DFT results

According to HSE06+D3, Si2H2S3 (Pnma) has a calculated minimum vertical gap between the valence and conduction bands of 4.64 eV, a theoretical density of 1.95 g/cm^3 and a decomposition energy ΔEd (compound minus competing phases) of 40 meV per atom.
According to PBEsol ΔSCF, scaled to measurement, Y₃Rb₂BO₄N₂ (#166) has a predicted lowest Ce³⁺ 4f → 5d excitation energy of 2.32 eV.